First-principles data

compound & symmetry & system & theory & remark & result & experiment \\
\hline
ScLuCaTe2Se2 & P2/m, No. 10 & - & PET-OMat-S (machine-learned potential) & - & formation energy -1.6 eV per atom & - \\
Cd2SSe & Cm, No. 8 & Cm order with 50% unlike pairs & Stillinger-Weber (force field) & - & energy relative to the Cm order with 44% unlike pairs -0.738 meV/atom & - \\
TiBaO3 & Pm, No. 6 & +0.5% biaxial strain in the (001) plane & CHGNet 0.3.0 (machine-learned potential) & - & energy relative to the unstrained cell 1.826 meV/atom; mean in-plane stress, positive in tension -0.020 GPa & - \\
Al2LiNaO4 & C2/m, No. 12 & +2.4% shear strain between [001] and [010] & SevenNet-l3i5+D3(BJ) (machine-learned potential) & - & lowest optical phonon at the zone centre (negative if imaginary) 204.6 cm⁻¹ & - \\
CdMg3S4 & P-43m, No. 215 & - & PET-OMat-S (machine-learned potential) & - & volume 24 Å³ per atom & - \\
PbNi2Co2Ge & P3m1, No. 156 & at 2.5 GPa & CHGNet 0.3.0 (machine-learned potential) & doubtful: it relaxed to a cell whose proportions differ from the given one's by over 8% & volume 14 Å³ per atom & - \\
Al3Ga3As2Sb4 & Cm, No. 8 & -0.8% biaxial strain in the (100) plane & r2SCAN meta-GGA & - & calculated band gap 0.7 eV & - \\
SnNi4Si & P-6m2, No. 187 & - & SevenNet-l3i5 (machine-learned potential) & - & bulk modulus 178 GPa & - \\
ZnHgSTe & R3m, No. 160 & - & DFT (PBEsol) & - & volume 27 Å³ per atom & - \\
Al3Ni5 & Cmmm, No. 65 & - & DFT (PBEsol) & - & longest distance from Ni to its first shell of neighbours 2.947 Å & - \\
ZnCdTe2 & R3m, No. 160 & - & vdW-DF-C09 & without LO-TO splitting & highest zone-center phonon 178 cm⁻¹ & - \\
Sn2Ge3Si3 & Cm & - & PW91 & doubtful: the gap is so narrow that the bands may be crossed or inverted & calculated band gap 0.1 eV & - \\
Zn3S2Te & P3m1, No. 156 & -1% biaxial strain in the (0001) plane & PET-OMAD-S (machine-learned potential) & - & energy relative to the unstrained cell 1.826 meV/atom; mean in-plane stress, positive in tension -1.353 GPa & - \\
NiAs-type MnSe & - & - & r2SCAN meta-GGA & - & volume 20 Å³ per atom & MnSe (P63mc): volume = 24.70 Å³/atom (diffraction) \\
Pb2Hg3K2S8 & C2, No. 5 & - & rev-vdW-DF2 & doubtful: it includes the strain energy of another functional's geometry & formation energy -0.4 eV per atom & - \\
Ge3SSeTe & P3m1, No. 156 & - & PET-OMat-S (machine-learned potential) & - & bulk modulus 34 GPa & - \\